First-principles data

GGA-PBEsol predicts that NaI [Fm$\bar{3}$m] ((110) in-plane biaxial strain of +2.4%, no out-of-plane cell relaxation) has a static dielectric constant of 8. Experiment gives unstrained NaI (NaCl type, Fm-3m) a static permittivity of 7.28. PBE+D3(BJ) gives CdI2-type HfS$_{2}$ (uniaxial ε_[1$\bar{1}$00] = +2%, ε$_{⊥}$ = 0) a static dielectric constant of 31. Experimentally, unstrained HfS2 (P-3m1) has a static permittivity of 23.1 (in the basal plane, infrared reflectivity). GGA-PBEsol gives 4H-ZnSe [P6$_{3}$mc] (remark: doubtful) a static dielectric constant of 10. In experiments on ZnSe (zincblende, F-43m), the static permittivity is 9.2. GGA-PBE gives marcasite-type OsP2 [Pnnm] (-0.8% uniaxial strain along [010]) (remark: doubtful) a static dielectric constant of 30. GGA-PBEsol predicts that NiAs-type MgTe [P6$_{3}$/mmc] (-1% (10$\bar{1}$0) biaxial strain) has a static dielectric constant of 18. Experiment gives unstrained MgTe (β, wurtzite, P63mc) a static permittivity of 6.1. PBE+D3(BJ) predicts that WMoS$_{4}$ [P$\bar{6}$m2] has a static dielectric constant of 12. LDA gives La$_{2}$ScAlO$_{6}$ [R$\bar{3}$] (in the unit cell of La$_{2}$LuAlO$_{6}$) a static dielectric constant of 40. GGA-PBEsol gives Hf$_{3}$SnO$_{8}$ [Immm] a static dielectric constant of 24. When Hf3SnO8 (alloy, Pbcn) is measured, the static permittivity is 13 (dielectric measurement). PBE+U+D3(BJ)-ATM predicts that MgZnO2 [R-3m] (-2.25% uniaxial strain along [0001]) has a static dielectric constant of 16. GGA-PBE predicts that MgCd$_{2}$Zn$_{2}$S$_{5}$ [R3m] has a static dielectric constant of 9. GGA-PBE gives RbO$_{3}$Cl [R3m] (+0.8% [1$\bar{1}$00] uniaxial strain) a static dielectric constant of 6. GGA-PBEsol predicts that K$_{4}$CdP$_{2}$ [R$\bar{3}$m] (remark: doubtful) has a static dielectric constant of 8. GGA-PBEsol predicts that In2Te5 [I4/m] (remark: doubtful) has a static dielectric constant of 25. GGA-PBEsol gives ZrGeO$_{4}$ [I$\bar{4}$m2] (at a pressure of 4 GPa) a static dielectric constant of 12. GGA-PBEsol gives TiSnGe2O8 [Cmmm] (on the lattice of HfSnGe2O8) a static dielectric constant of 31. GGA-PBEsol predicts that ScAlN$_{2}$ [C2/m] (+1% (001) biaxial strain) has a static dielectric constant of 44.